| Formula | Symmetry | System | measured | Functional | Cell volume per atom [Å³/atom] |
|---|---|---|---|---|---|
| AlB2-type ZrB2 | P6/mmm | -2% uniaxial strain along [1-100] | unstrained ZrB2 (P6/mmm): volume 10.18 Å³/atom (diffraction) | HSEsol | 9.9 |
| BiGaO6Se | P312, no. 149 | - | - | PET-OMAD-S+D3(BJ) (machine-learned potential) | 11.8 |
| Hf2Ir | I4/mcm | - | - | r2SCAN meta-GGA | 19.7 |
| Ru-Pt-Cu-Al compound RuPtCuAl3 | Cmmm, no. 65 | - | - | GGA-PBEsol | 13.5 |